DFT results

| Compound | Symmetry | System | lab value | Method | Result |
|---|---|---|---|---|---|
| CsSr3PtI5 | #47 | - | - | rev-vdW-DF2 | E_f -1.3 eV/atom |
| tetragonal germanium oxide | - | - | longitudinal speed of sound 8.56 km/s (rutile, 298 K), transverse speed of sound 4.85 km/s (rutile, polycrystal), Debye temperature 870 K (tetragonal) | r²SCAN, from the elastic constants | polycrystalline P-wave velocity V_P 8.50 km/s; polycrystalline transverse sound velocity 4.89 km/s; elastic Debye temperature 755 K |
| CaBe2Ge2-type ThCo2P2 | - | - | - | DFT-r2SCAN | energy of antiparallel relative to parallel spins with identical cell and atomic positions -1.0 meV per magnetic atom; change in E_AFM − E_FM per 1% volume expansion -0.03 meV per magnetic atom; ferromagnetic moment size normalised to that in the antiparallel configuration 1.01; volume expansion with ferromagnetically aligned spins relative to antiferromagnetically aligned spins 0.00 % |
| Ba3MnN3 | #176 | - | - | PBEsol+DMFT at 600 K, paramagnetic | effective mass enhancement from dynamical mean-field theory 2.4; Sommerfeld parameter γ per f.u. in dynamical mean-field theory (DMFT) 27.5 mJ/(mol K²); DMFT local moment μ_loc (instantaneous) 2.06 μ_B; local magnetic moment at long times in dynamical mean-field theory 1.2 μ_B; paramagnetic DMFT band gap 0.0 eV |
| Co(OH)2 | P212121 | - | - | a study of an altermagnet's splitting in HSE06 (with r²SCAN's k-mesh correction) | mean altermagnetic spin-splitting energy calculated with the HSE06 hybrid functional 0.010 eV |
| lithium cobaltate | #33 | - | LiCoO2 (R-3m): volume 8.06 Å³/atom (diffraction) | r²SCAN+U | cell volume per atom 11 A^3/atom |
| Sr2PtCrO6 | #14 | - | - | DFT-r2SCAN | magnetic moment per atom 0.2 μ_B/atom |
| Li2EuSiS4 | #121 | - | - | DFT-PBE | magnetic moment per atom 0.9 μ_B/atom |
| Li2MgSn | #216 | - | - | r²SCAN+rVV10 | cell volume per atom 19 A^3/atom |
| CeMgOs2B8 | Amm2 | - | - | DFT-r2SCAN | E_f -0.4 eV/atom |
| Hg3TeCl4 | #146 | - | - | DFT-PBE | E_f -0.6 eV/atom |
| SrLaTiO4 | #63 | double counting: following, kelvin: 600 | - | PBEsol+DMFT at 600 K, paramagnetic | paramagnetic DMFT band gap 0.0 eV; effective mass enhancement from dynamical mean-field theory 2.2; Sommerfeld parameter γ per f.u. in dynamical mean-field theory (DMFT) 25.7 mJ/(mol K²); maximum persistent local magnetic moment along one axis in the paramagnetic state (DMFT) 0.6 μ_B; largest equal-time local moment ⟨m_z²⟩^(1/2) from dynamical mean-field theory (DMFT) 1.34 μ_B |
| Na2ZnIn2S5 | #12 | - | - | r²SCAN+rVV10 | magnetic moment per atom 0.0 μ_B/atom |
| KYS2 | #160 | - | - | DFT-HSE06 | theoretical E_g^dir 4.17 eV; volumetric mass density 3.06 g cm⁻³; ΔE vs. competing phases 27 meV per atom |
| LuAgSe2 | #160 | - | - | DFT-r2SCAN | magnetic moment per atom 0.0 μ_B/atom |
| KCu4Si2 | R-3m | - | - | r²SCAN+rVV10 | magnetic moment per atom 0.0 μ_B/atom |
| BiBO3 | Pna21 | - | - | DFT-r2SCAN | electronic contribution to the dielectric constant from r2SCAN 4.40 |
| NaCrTe | #129 | - | - | r²SCAN+rVV10 | highest magnetic moment on any atom 3.91 μ_B; spontaneous magnetization 0.00 T; ferromagnetic stabilization energy relative to the lowest competing magnetic order -417 meV per magnetic atom |
| UOs2Ga2 | #70 | - | - | DFT-PBE | cell volume per atom 19 A^3/atom |
| BeMn3O4 | #215 | - | - | DFT-r2SCAN | volumetric mass density 4.52 g cm⁻³; ΔE vs. competing phases 61 meV per atom; E_coh 5.22 eV/atom |
| Bi2CdS4 | #12 | - | - | DFT-r2SCAN | electronic contribution to the dielectric constant from r2SCAN 10.25 |
| Rb2PbMgCl6 | Fm-3m | - | - | r²SCAN+rVV10 | cell volume per atom 29 A^3/atom |
| thallium monosulfide | #205 | - | TlS (I4/mcm): volume 25.76 Å³/atom (diffraction) | DFT-r2SCAN | cell volume per atom 33 A^3/atom |
| FrSb3F10 | #12 | - | - | DFT-r2SCAN | E_f -2.5 eV/atom |
| AuIF8 | #2 | - | - | r²SCAN+D4 | theoretical E_g^dir 2.61 eV |
| Rh2TaSbO8 | #44 | - | - | DFT-HSE06 | theoretical energy gap 1.6 eV |
| Cs5Al2F11 | #99 | - | - | DFT-r2SCAN | magnetic moment per atom 0.0 μ_B/atom |
| Fe2SbTe3 | #6 | - | - | DFT-r2SCAN | cell volume per atom 21 A^3/atom |
| SrCaPb | Pnma | - | - | r²SCAN+rVV10 | shear modulus G 21 GPa; modulus of elasticity 52 GPa |
| SnS2O7 | #4 | - | - | DFT-PBE | volumetric mass density 2.68 g cm⁻³; ΔE vs. competing phases 17 meV per atom; E_coh 4.38 eV/atom |
| ScTiGa | #194 | - | - | DFT-PBE | magnetic moment per atom 0.0 μ_B/atom |
| zinc molybdenum oxide | #152 | - | ZnMoO4 (P-1): formation enthalpy -1139.7 kJ/mol | DFT-r2SCAN | E_f -1.9 eV/atom |